Computed values

Calculations on Mn₂Se₄Sn (Cmmm) with r²SCAN+rVV10 yield a magnetization M of 0.00 Bohr magnetons per atom.
With DD-r²SCANH, we obtain for Cl₆Li₂Re (R-3) a magnetization M of 0.33 Bohr magnetons per atom.
With r2SCAN, we obtain for WPtNi (P4/nmm) a magnetization M of 0.29 Bohr magnetons per atom.
Calculations on BFe (Cmcm) (+6.75% [100]/[001] shear strain) with HSE06 (remark: doubtful: the cells may be in different spin or electronic states, so their differences needn't come from the stated change) yield a magnetization M of 1.39 Bohr magnetons per atom. Experiment gives unstrained BFe (Pnma) a saturation moment per atom of 0.549 μB (powder, magnetometry).
With PBEsol, we obtain for Cl₆MnRbSc (P312) a magnetization M of 0.56 Bohr magnetons per atom.
With PBEsol, we obtain for FePt (P4/nmm) a magnetization M of 1.52 Bohr magnetons per atom. In the lab, FePt (P4/mmm) shows a saturation moment per atom of 1.7 μB (magnetization).
Calculations on MnO₂ (Pnnm) (under 4.5 GPa) with r2SCAN yield a magnetization M of 1.00 Bohr magnetons per atom.
Calculations on Co₃Fe₂Mn (P4/mmm) with HSE06 yield a magnetization M of 2.38 Bohr magnetons per atom.
Calculations on TiAl3-type Pt₃V (+3% equibiaxial strain in (100)) with r2SCAN yield a magnetization M of 0.27 Bohr magnetons per atom. As measured, unstrained Pt3V (I4/mmm) has a saturation moment per atom of 0.025 μB (4.2 K, high-field magnetization to 150 kOe).
With PBEsol, we obtain for MgCr2SnO6 (R3) a magnetization M of 0.60 Bohr magnetons per atom.
Calculations on Mn2FeSi (P4/mmm) with PBEsol yield a magnetization M of 0.75 Bohr magnetons per atom.
Calculations on Fe₄ScTi (F-43m) with BEEF-vdW (remark: doubtful) yield a magnetization M of 1.01 Bohr magnetons per atom.
Calculations on MgMnPt₂ (Cmmm) with BEEF-vdW yield a magnetization M of 1.11 Bohr magnetons per atom.
Calculations on Cu3Au-type MnNi₃ (+2% [110] uniaxial strain) with LDA (VWN) yield a magnetization M of 1.11 Bohr magnetons per atom. Experimentally, unstrained MnNi3 (Cu3Au type, Pm-3m) has a saturation moment per atom of 1.1 μB (0 K, ordered).
With r2SCAN, we obtain for F₆KRh (R-3) (under 10 GPa) a magnetization M of 0.25 Bohr magnetons per atom.
With HSE06, we obtain for AsFe₃Pt₃Sb₂ (P-6) (in the Fe₃Ni₃Sb₂As lattice) a magnetization M of 0.92 Bohr magnetons per atom.
Calculations on PuCl3 (P63/m) (+1.5% biaxial strain in the (0001) plane) with BLYP+U yield a magnetization M of 1.25 Bohr magnetons per atom.
With HSE06, we obtain for CoPdNi4 (P2/m) (remark: doubtful: it relaxed to a cell whose proportions differ from the given one's by over 8%) a magnetization M of 0.96 Bohr magnetons per atom.
Calculations on CoAgCu3 (R3m) with vdW-DF-C09 yield a magnetization M of 0.32 Bohr magnetons per atom.
Calculations on AgAl₂Co₄Cu (Cmmm) (+4.5% equibiaxial strain in (001)) with r2SCAN yield a magnetization M of 0.79 Bohr magnetons per atom.
With HSE06, we obtain for NaNiO2 (P21/c) (+1.5% shear strain between [100] and [010]) a magnetization M of 0.25 Bohr magnetons per atom.
Calculations on 1T-VTe2 (P-3m1) (-1.5% biaxial strain in the (0001) plane) with r²SCAN+D3(BJ)+SOC yield a magnetization M of 0.44 Bohr magnetons per atom.
With HSE06, we obtain for Gd2Si2O7 (C2/m) (+1.5% biaxial strain in the (100) plane, other dimensions held) a magnetization M of 1.27 Bohr magnetons per atom.
Calculations on CaGd₂InS (P4/mmm) with BLYP+U (remark: not the ground state) yield a magnetization M of 2.91 Bohr magnetons per atom.
Calculations on Fe₂MnPd₃ (P4/mmm) (in the MnFe₂Co₃ lattice) with PBEsol+SOC yield a magnetization M of 1.70 Bohr magnetons per atom.
Calculations on Cl₆Na₂Ru (R-3) (in the Na₂RuBr₆ lattice) with rVV10 yield a magnetization M of 0.22 Bohr magnetons per atom.
Calculations on Mn₂S₆Ti (P-3m1) with HSE06 yield a magnetization M of 0.67 Bohr magnetons per atom.
With PBEsol+SOC, we obtain for AlCoMn₂ (F-43m) (-1% [001] uniaxial strain) a magnetization M of 1.77 Bohr magnetons per atom. In experiments on unstrained AlCoMn2 (F-43m), the saturation moment per atom is 0.515 μB (polycrystal, 5 K, SQUID VSM magnetisation).
With r2SCAN, we obtain for MgCrTeO6 (P312) a magnetization M of 0.22 Bohr magnetons per atom.
With LDA, we obtain for FeNiO₃ (R-3) a magnetization M of 0.09 Bohr magnetons per atom.
Calculations on HfN₄VZr₂ (Pmmm) with BEEF-vdW yield a magnetization M of 0.00 Bohr magnetons per atom.
Calculations on CrV₃ (P4/mmm) (in the Ta₃Cr lattice) with r²SCAN+SOC (remark: doubtful) yield a magnetization M of 0.25 Bohr magnetons per atom.